DFT results

monoclinic lanthanum vanadate by PBE0 => volume 13.9 Å³/atom; vs experiment: volume = 13.90 Å³/atom (293 K, diffraction)
HgCr2S4 (space group Fd-3m) by BLYP => energy of formation -0.56 eV/atom
Bi₇O₅F₁₁ (space group C2) by SCAN => volume 14.8 Å³/atom; vs experiment: volume = 14.85 Å³/atom (293 K, diffraction)
CuHg(SeO₃)₂ (space group P2₁/c) by r²SCAN+rVV10 => cohesive energy 3.52 eV per atom
D022 TaPd₃ by RPBE => volume 15.9 Å³/atom; vs experiment: volume = 15.01 Å³/atom (diffraction)
pyrite-type NiS2 (space group Pa-3) by revTPSS => energy of formation -0.23 eV/atom; vs experiment: formation enthalpy = -130 kJ/mol, or -0.46 eV/atom
gadolinium arsenide (space group Fm3̄m) by B3LYP => theoretical least direct gap 1.21 eV
terbium tetraboride (space group P4/mbm) by DFT-HSE06 => isotropic shear modulus 155 GPa, isotropic Young's modulus 365 GPa, isotropic Poisson's ratio 0.176, elastic constant C11 474 GPa, elastic constant C12 76.9 GPa, elastic constant C13 32.3 GPa
Fe2P-type dinickel phosphide by revPBE+D3 => spin moment of Ni 0.00 μB
cubic magnesium germanide by r²SCAN-L => volume 21.1 Å³/atom
Pd₃Pb (space group Pm3̄m) by DFT-PBEsol => volume 16.5 Å³/atom; vs experiment: volume = 16.16 Å³/atom (diffraction)
Bi₂Hg₃S₂Cl₈ (space group C2/m) by r²SCAN0 => theoretical least direct gap 5.00 eV; vs experiment: band gap = 3.26 eV (optical measurement)